Calculated properties

face-centered cubic elemental ruthenium (-1% (111) biaxial strain) was studied in DFT (PBEsol), where its cell volume per atom equals 13.2 Å^3/atom. Measurements on unstrained Ru (P63/mmc) find a volume of 13.57 Å³/atom (diffraction).

rhombohedral Nb₃WO₆ in R3 was studied in PET-OMAD-S (machine-learned potential) (remark: without LO-TO splitting), where its highest phonon wavenumber at q = 0 (without LO–TO splitting) equals 648 cm⁻¹.

Within DFT (PBEsol), monoclinic ordered In₀.₂Ga₀.₈P in Cm is found to have an orientationally averaged effective hole mass (harmonic average) of 0.213 m_0.

Within GFN1-xTB (tight binding), cubic titanium disulphide in Pa3̄ is found to have a cell volume per atom of 16.5 Å^3/atom. As measured, TiS2 (C2/m) has a volume of 39.12 Å³/atom (diffraction).